Calculated properties

W3MoS2Se6 (P3m1, no. 156), +0.75% equibiaxial strain in (0001) by rVV10 → volume 20.9 Å³ per atom
Ru2HfGe2 (I4/mmm) by r²SCAN → volume 16.4 Å³ per atom
Ra3Sr2CaSe3Te3 (Cm, no. 8) by AM05 → volume 36.9 Å³ per atom
YRuIr (Imma), +1.5% biaxial strain in the (001) plane by r2SCAN+SOC → volume 17.9 Å³ per atom
Rh2AgSn (Fm-3m, no. 225) by GGA-PBEsol → volume 15.6 Å³ per atom
Ca3BN3 (P4/mmm, no. 123) by rev-vdW-DF2 → volume 14.7 Å³ per atom; vs experiment: volume 14.78 Å³/atom (diffraction)
CdZn3S4 (Amm2), +0.8% biaxial strain in the (001) plane by r²SCAN → volume 21.1 Å³ per atom
CO2 (C2/c, no. 15) by PET-OMAD-S+D3(BJ) (machine-learned potential) → volume 16.1 Å³ per atom; vs experiment: CO2 (Pa-3): volume 14.82 Å³/atom (150 K, diffraction)
BaMgAg2 (R-3m, no. 166) by r2SCAN+rVV10+SOC → volume 28.0 Å³ per atom
BeTe (P-3m1, no. 164) by r2SCAN+D3(BJ) → volume 23.4 Å³ per atom
AgAlSe2 (P3m1, no. 156) by r²SCAN → volume 21.4 Å³ per atom; vs experiment: AgAlSe2 (I-42d): volume 23.83 Å³/atom (diffraction)
HfMoWC2 (R3m, no. 160) by HSE → volume 12.5 Å³ per atom
Y2TeH4 (R-3m, no. 166) by MACE-MPA-0 (machine-learned potential) → volume 14.0 Å³ per atom
ScSbS3 (R3c, no. 161) by BLYP → volume 25.5 Å³ per atom
Ca2FeO3 (Immm) by PET-OMat-S (machine-learned potential) → volume 13.3 Å³ per atom
SrCa2SnO (P4/mmm, no. 123) by GGA-PBEsol → volume 23.4 Å³ per atom